Calculated properties

Ca3ZrCAs2 (#187)
functional: GGA-PBEsol
cell volume per atom: 23.7 Å³/atom

ReSeS (P-6m2)
functional: PBE+D3(BJ)
cell volume per atom: 17.9 Å³/atom

AlGe2TaO6 (#225)
functional: DFT-LDA
cell volume per atom: 10.9 Å³/atom

AlB3As4 (#44)
functional: revPBE+D3(BJ)
cell volume per atom: 17.8 Å³/atom

ScB2As3 (#187)
functional: PBE+D3(BJ)
cell volume per atom: 16.3 Å³/atom

SrIn2TiO6 (#155)
functional: GGA-PBEsol
cell volume per atom: 13.2 Å³/atom

In3AlPAs3 (R3m)
functional: PET-OMat-S+D3(BJ) (machine-learned potential)
cell volume per atom: 26.3 Å³/atom

rock-salt TaC, -2.4% (001) biaxial strain
functional: GGA-PBEsol
cell volume per atom: 10.5 Å³/atom
observed: unstrained TaC (Fm-3m): volume = 11.04 Å³/atom (diffraction)

Pt4Ge3Si3 (#187), +2% [11-20] uniaxial strain
functional: PET-OMAD-S (machine-learned potential)
cell volume per atom: 16.7 Å³/atom

Ti4C3N (#166)
functional: MACE-MPA-0 (machine-learned potential)
cell volume per atom: 10.0 Å³/atom

Cu3In2AlO6 (C2/m), +4.5% biaxial strain in the (010) plane
functional: GGA-PBEsol
cell volume per atom: 13.0 Å³/atom

Mg2SSe (#115), +3.6% (001) biaxial strain
functional: PET-OMat-S (machine-learned potential)
cell volume per atom: 25.4 Å³/atom